First-principles data

DFT (r2SCAN) predicts that NaUO₄ [R3̄m] (+1.2% biaxial strain in the (0001) plane) has a lattice constant a of 4.026 Å, a lattice constant c of 17.29 Å, a density of 6.670 g/cm³, a mean distance to the nearest neighbour of 2.123 Å, a shortest distance from O to its first shell of neighbours of 1.847 Å and a longest distance from O to its first shell of neighbours of 2.330 Å. Experimentally, unstrained NaUO4 (R-3m) has a = 3.954, c = 17.66 Å (diffraction).